Simulation summary

We ran r2SCAN+rVV10 on Pb7SnTe8 (Fm-3m) and found that its volume is 33.9 Å³ per atom.
When Sr2La8ZrSi5O26 (P1) is calculated with r2SCAN meta-GGA, the volume is 14.5 Å³ per atom.
When CoBaSiO4 (P6_3) is calculated with HSEsol, the volume is 14.5 Å³ per atom.
When Ca4PdCu3 (Pmm2) is calculated with r2SCAN meta-GGA, the volume is 23.6 Å³ per atom.
Experiment gives TiCaSiO5 (C2/c) a volume of 11.45 Å³/atom (diffraction). When TiCaSiO5 (C2/c) is calculated with r2SCAN meta-GGA, the volume is 11.5 Å³ per atom.
When Mg2Na3SbS6 (C2/m) is calculated with HSE06 hybrid DFT, the volume is 20.1 Å³ per atom.
We ran r2SCAN meta-GGA on Nb4PtSr23O32 (Cm) and found that its volume is 17.3 Å³ per atom.
We ran r2SCAN meta-GGA on BiRhHf (F-43m) and found that its volume is 21.6 Å³ per atom.